DFT results

Q: What does r2SCAN give for AlIrW6 (space group Pm-3)?
A: The cell length a is 4.982 Å, the D_calc is 17.75 g/cm³ and the nearest-neighbor distance averaged over all atoms is 2.548 Å.

Q: What does HSE06 give for MgHfF6 (space group R-3) (on the lattice of MgTiF6)?
A: The computed Eg (direct) is 10.05 eV.

Q: What does r2SCAN give for YKSe2 (space group P-3m1)?
A: The lowest optical phonon frequency at Γ (imaginary shown as negative) is 83.46 cm-1, the mean κ_lat (T = 300 K) is 4.151 W/(m K), the lattice thermal conductivity perpendicular to the c axis at room temperature is 5.318 W/(m K), the c-axis phonon thermal conductivity κph at room temperature is 1.815 W/(m K) and the mean phonon thermal conductivity κph at room temperature, excluding phonon-isotope scattering is 4.235 W/(m K).

Task: estimate the r2SCAN result for WZrSi (space group Pnma).
Answer: lowest optical phonon frequency at Γ (imaginary shown as negative) 114.4 cm-1

Task: estimate the LDA result for Bi2PtCa (space group P-6m2) (remark: doubtful: the cell and its end members may not have kept one structure).
Answer: mixing energy relative to CaBi and PtBi in the P63/mmc structure 159.0 meV/atom

Q: What does SevenNet-0 (machine-learned potential) give for Mn3Si (space group Pm-3m)?
A: The G_VRH is 24.00 GPa, the E_VRH is 67.77 GPa, the elastic stiffness coefficient c11 is 139.7 GPa, the elastic stiffness coefficient c12 is 122.6 GPa, the elastic stiffness coefficient c44 is 46.40 GPa and the Poisson's ratio (Voigt–Reuss–Hill average) is 0.412.

Q: What does r2SCAN give for Ni4PtZr (space group F-43m) (2.5 GPa)?
A: The cell length a is 6.700 Å, the D_calc is 11.51 g/cm³ and the nearest-neighbor distance averaged over all atoms is 2.493 Å.

Task: estimate the HSE06 result for Bi2CdZn3P2N8 (space group P1) (at the lattice parameters of Zn3CdIn2P2N8).
Answer: lowest optical phonon frequency at Γ (imaginary shown as negative) 49.63 cm-1

Q: What does r2SCAN give for Al3GaIn3As7 (space group R3m)?
A: The computed VBM–CBM gap is 0.63 eV.

Q: What does SCAN+rVV10 give for CuSc2Mg2 (space group I4/mmm)?
A: The electronic density of states near the Fermi level (within about 0.4 eV) is 0.772 states/eV per atom.

Task: estimate the r2SCAN result for FeNaS3 (space group R-3).
Answer: lowest optical phonon frequency at Γ (imaginary shown as negative) 77.24 cm-1

Q: What does r2SCAN+D3(BJ) give for BiPO4 (space group Cmcm) (remark: without LO-TO splitting)?
A: The ω_max(Γ) is 1057 cm-1.
As measured, BiPO4 (P21/c) has a highest zone-centre phonon of 1076 cm⁻¹ (FTIR of powder).

Q: What does HSE06 give for Au2MoZr3 (space group P4/mmm) (at the lattice parameters of Zr3MoRh2)?
A: The computed VBM–CBM gap is 0.00 eV.

Q: What does PBEsol give for TiHf3Ba4O12 (space group Amm2) (remark: doubtful: two programs disagree under PBEsol)?
A: The hole eff. mass (directional harmonic avg.) is 1.401 m_0.

Q: What does vdW-DF3-opt2 give for AlGaBSb3 (space group Cm)?
A: The computed VBM–CBM gap is 0.00 eV.

Task: estimate the TM result for PtMo2Ti3 (space group P4/mmm) (6 GPa).
Answer: electronic density of states near the Fermi level (within about 0.2 eV) 0.975 states/eV per atom

Q: What does PBEsol give for AsTe3 (space group P4/mmm)?
A: The lowest optical phonon frequency at Γ (imaginary shown as negative) is 44.64 cm-1.

Q: What does WC give for Zn3MgCdS2Te3 (space group Cm) (remark: doubtful)?
A: The hole eff. mass (directional harmonic avg.) is 0.241 m_0.

Q: What does r2SCAN give for rutile-type SiO2?
A: The elastic stiffness coefficient c33 is 768.1 GPa, the elastic stiffness coefficient c44 is 258.9 GPa, the Poisson's ratio (Voigt–Reuss–Hill average) is 0.206, the aggregate compressional wave velocity VP is 12.02 km/s, the transverse wave speed cT in a polycrystalline solid is 7.313 km/s and the θD from elastic constants is 1213 K.
In experiments on it, the C33 is 776 GPa (stishovite (rutile structure), 298 K), the C44 is 252 GPa (stishovite (rutile structure), 298 K), the Poisson's ratio is 0.217 (stishovite, 298 K, isotropic aggregate average from single-crystal elastic constants), the longitudinal speed of sound is 11.78 km/s (polycrystal, ultrasonic), the transverse speed of sound is 7.405 km/s (stishovite, single crystal, 298 K, Hill average from single-crystal constants, Brillouin scattering) and the Debye temperature is 1217 K (stishovite, from elastic constants, from room-temperature mean sound velocity).

Task: estimate the evGW0@r2SCAN result for Cr3VSe5S (space group P1) (remark: doubtful).
Answer: computed VBM–CBM gap 0.78 eV

Q: What does WC give for AgHfZr (space group P4/nmm)?
A: The electronic density of states near the Fermi level (within about 0.2 eV) is 1.005 states/eV per atom.

Q: What does r2SCAN give for GdGeO (space group C2/m)?
A: The aggregate compressional wave velocity VP is 5.049 km/s, the transverse wave speed cT in a polycrystalline solid is 2.956 km/s and the θD from elastic constants is 370.3 K.

Task: estimate the PBEsol result for Ga4In3P7 (space group R3m).
Answer: cell volume per atom 22.3 Å3/atom

Task: estimate the LDA result for SnSiO4 (space group Cmmm).
Answer: cell volume per atom 9.9 Å3/atom